Calculated properties

Q: What does DFT (LDA) give for 1T-titanium(IV) telluride (space group P3̄m1)?
A: The density of states at the Fermi level is 0.533 states/eV per atom and the mean Fermi velocity is 3.724 10⁵ m/s.

Q: What does DFT-PBE give for Mg₂BiNbN₄ (magnesium bismuth niobium nitride) (space group I4̄m2)?
A: The density of states at the Fermi level is 0.145 states/eV per atom.

Q: What does DFT-PBEsol give for copper?
A: The density of states at the Fermi level is 0.300 states/eV per atom and the mean Fermi velocity is 10.87 10⁵ m/s.

Task: estimate the TPSS result for GaAlNP (space group Pmm2) (-0.5% axial strain in the [100] direction).
Answer: density of states at the Fermi level 0.037 states/eV per atom

Task: estimate the DFT (LDA) result for NbZrCN (space group P4/mmm) (under 16 GPa).
Answer: density of states at the Fermi level 0.332 states/eV per atom and mean Fermi velocity 8.215 10⁵ m/s

Task: estimate the LDA (VWN) result for Mn₂FeCo intermetallic (space group P4/mmm) (+2% axial strain in the [001] direction).
Answer: density of states at the Fermi level 1.089 states/eV per atom, mean Fermi velocity 2.200 10⁵ m/s, spin polarisation near the Fermi level 72.17 % and largest spin moment on one atom 2.108 μB

Q: What does DFT (LDA) give for RuNbO₄ (ruthenium niobium oxide) (space group Cmmm)?
A: The density of states at the Fermi level is 0.721 states/eV per atom and the largest spin moment on one atom is 0.001 μB.

Q: What does DFT-PBEsol give for 3C-barium ruthenium trioxide?
A: The density of states at the Fermi level is 0.662 states/eV per atom, the spin polarisation near the Fermi level is 4.24 % and the largest spin moment on one atom is 0.589 μB.

Q: What does DFT (LDA) give for LuV intermetallic (space group R3̄m) (remark: not the ground state)?
A: The density of states at the Fermi level is 1.786 states/eV per atom, the mean Fermi velocity is 2.842 10⁵ m/s and the largest spin moment on one atom is 0.000 μB.

Task: estimate the vdW-DF2 result for indium monobismuthide (space group R3̄m).
Answer: density of states at the Fermi level 0.776 states/eV per atom, mean Fermi velocity 8.075 10⁵ m/s and energy relative to the F-43m structure 131.3 meV/atom

Q: What does AM05 give for NbAl₂ intermetallic (space group Fddd)?
A: The density of states at the Fermi level is 1.105 states/eV per atom.

Task: estimate the rev-vdW-DF2 result for SnGe (tin germanide) (space group R3̄m).
Answer: density of states at the Fermi level 0.183 states/eV per atom, shear modulus (Hill average) 20.04 GPa, Young's modulus (Hill average) 51.55 GPa, elastic constant C11 65.21 GPa, elastic constant C12 28.49 GPa and elastic constant C13 24.16 GPa

Q: What does DFT-PBEsol give for L12 Pt₃Sn?
A: The density of states at the Fermi level is 0.310 states/eV per atom, the mean Fermi velocity is 3.082 10⁵ m/s, the shear modulus (Hill average) is 69.36 GPa, the Young's modulus (Hill average) is 189.2 GPa, the elastic constant C11 is 307.1 GPa and the elastic constant C12 is 193.5 GPa.

Task: estimate the DFT (r2SCAN) result for Mn2GaAlGe2 (space group P4mm) (-2.4% biaxial strain in the (110) plane).
Answer: density of states at the Fermi level 0.363 states/eV per atom, spin polarisation near the Fermi level 41.67 % and largest spin moment on one atom 2.417 μB

Q: What does rev-vdW-DF2 give for WNbS₂Te₂ (space group P3m1) (-1% axial strain in the [112̄0] direction)?
A: The density of states at the Fermi level is 0.848 states/eV per atom, the energy relative to the unstrained cell is 0.991 meV/atom and the uniaxial stress, positive in tension is -1.388 GPa.

Q: What does DFT-PBE give for PdPtGeSi (space group Pm) (at 5 GPa)?
A: The density of states at the Fermi level is 0.249 states/eV per atom.

Task: estimate the DFT (LDA) result for ZnCd₃O₄ (zinc cadmium oxide) (space group Pm3̄m).
Answer: density of states at the Fermi level 0.064 states/eV per atom

Q: What does RPBE give for TiWAl intermetallic (space group P6̄m2) (under 7.5 GPa)?
A: The density of states at the Fermi level is 0.448 states/eV per atom and the mean Fermi velocity is 5.047 10⁵ m/s.

Task: estimate the DFT (LDA) result for ZrNbN2 (space group I41/amd).
Answer: density of states at the Fermi level 0.427 states/eV per atom

Experimentally, NbN (Fm-3m) at ambient pressure has a shear modulus of 165 GPa (Voigt average of elastic constants measured by neutron scattering), a Young's modulus of 400 GPa (sound velocity), a C11 of 608 GPa (295 K, neutron scattering) and a C12 of 134 GPa (295 K, neutron scattering).
Task: estimate the MS2 result for NbN (space group Fm-3m) (at 9 GPa).
Answer: density of states at the Fermi level 0.463 states/eV per atom, mean Fermi velocity 8.469 10⁵ m/s, shear modulus (Hill average) 140.0 GPa, Young's modulus (Hill average) 372.5 GPa, elastic constant C11 778.2 GPa and elastic constant C12 158.6 GPa

Task: estimate the DFT-PBE result for Sr₂NbSnO₆ (strontium niobium tin oxide) (space group P4/mmm) (under 12 GPa).
Answer: density of states at the Fermi level 0.426 states/eV per atom

Task: estimate the DFT-PBE result for InMo intermetallic (space group Pm3̄m).
Answer: density of states at the Fermi level 0.957 states/eV per atom and mean Fermi velocity 4.868 10⁵ m/s

Q: What does DFT-PBEsol give for TaC (space group Fm-3m) (on the lattice of ZrC)?
A: The density of states at the Fermi level is 0.371 states/eV per atom and the mean Fermi velocity is 8.701 10⁵ m/s.

Task: estimate the DFT-PBEsol result for Al₂PBi (space group R3m) (cell parameters taken from Al₂PSb).
Answer: density of states at the Fermi level 0.053 states/eV per atom